Simulation summary

Formula & Space group & System & expt. & Theory & Remark & Result \\
\hline
C54 titanium digermanide(001) surface & - & 10.9 Å film & - & GGA-PBEsol & - & surface energy γ 1.76 J/m^2 \\
Hf$_{2}$V$_{2}$CN$_{3}$ & C2/m & - & - & GGA-PBEsol & - & B$_{0}$ 271 GPa \\
CaLi$_{2}$ & I4$_{1}$/amd & - & - & PBEsol+D3(BJ) & - & density of states within about 0.4 eV of the Fermi energy 0.744 states/eV per atom \\
Zn3SeTe2 & P3m1 & neutral Te-on-Se antisite (site 2 of 2), 36-atom cell, from the pure elements & - & LDA & doubtful: it includes the strain energy of another functional's geometry & defect formation energy 0.23 eV \\
chromium(II) fluoride(001) surface & P2$_{1}$/c & 11.8 Å film & - & RPBE & doubtful: it includes the strain energy of another functional's geometry & surface energy γ 0.61 J/m^2 \\
InGaPAs & Cm & silicon-for-indium substitution (SiIn) (next to 1 As and 3 P), 1 in 9 & - & r²SCAN & - & calculated widest DOS gap near the Fermi level E$_{F}$ 0.784 eV; calculated E$_{LUMO}$ − E$_{HOMO}$ 0.000 eV \\
CsRbPdBr$_{3}$Cl$_{3}$ & C2 & - & - & r²SCAN & - & E$_{form}$ -1.36 eV atom⁻¹ \\
WMoS$_{3}$Se & Cm & - & - & PBE+D3(BJ) & doubtful & m$_{e}$* 0.60 mₑ \\
Mg$_{2}$SSe & P3m1 & - & - & HSE06@PBE & - & calculated E$_{g}$^dir 3.575 eV \\
Li2AgCd & F-43m & - & - & rev-vdW-DF2 & doubtful: it includes the strain energy of another functional's geometry & E$_{form}$ -0.21 eV atom⁻¹ \\
YGaAl$_{4}$N$_{6}$ & Cm & neutral nitrogen-site vacancy (VN) (site 1 of 6), 36-atom cell, from the pure elements & - & PET-OMat-S (machine-learned potential) & - & defect formation energy 2.45 eV \\
Sc$_{3}$InN$_{4}$ & I4/mmm & - & - & GGA-PBEsol & - & a-axis lattice constant 4.508 Å; length of lattice vector c 9.056 Å \\
SnGe(11-20) surface & P6$_{3}$mc & 6.5 Å film, hydrogen-capped & - & PBE+D3(BJ) & - & CBM depth below vacuum 3.21 eV \\
Hf4Se3S5 & Cm & sheet, 1 layer & - & HSE06@PBE & - & calculated E$_{g}$^dir 1.570 eV \\
SnSi3 & C2/m & - & - & GGA-PBEsol & - & θ$_{D}$ from the mean sound velocity 418.7 K \\
orthorhombic BaSrHf2O6 & Cmmm & - & - & MACE-MPA-0 (machine-learned potential) & - & E$_{form}$ -3.52 eV atom⁻¹ \\
cesium fluorosilicate & Fm-3m & - & - & GGA-PBEsol & - & m$_{e}$* 0.50 mₑ \\
Ba2PCl & R-3m & - & volume = 35.15 Å³/atom (diffraction) & LDA & - & volume 32.8 Å³ per atom \\
TaNbC$_{2}$ & P-6 & - & - & PET-OMat-S (machine-learned potential) & doubtful: the cell's symmetry or starting geometry may have kept it from a lower structure & B$_{0}$ 252 GPa \\
ZrRuN$_{2}$(11-20) surface & R-3m & 9.9 Å film & - & GGA-PBE & doubtful: it includes the strain energy of another functional's geometry & surface energy γ 2.70 J/m^2 \\
MoMn(010) surface & Cmmm & 8.5 Å film & - & GGA-PBE & - & magnetic moment per atom 0.81 μB/atom \\
wurtzite silicon carbide(11-20) surface & - & 9.2 Å film, hydrogen-capped & - & r²SCAN+D4 & - & ionization potential 5.26 eV \\
NbVC & P3m1 & - & - & PET-OMat-S (machine-learned potential) & - & B$_{0}$ 207 GPa \\
germanium nitride & P31c & neutral nitrogen-site vacancy (VN) (site 1 of 4), 28-atom cell & - & PBEsol+D3(BJ) & - & calculated widest DOS gap near the Fermi level E$_{F}$ 0.662 eV; calculated E$_{LUMO}$ − E$_{HOMO}$ 0.000 eV \\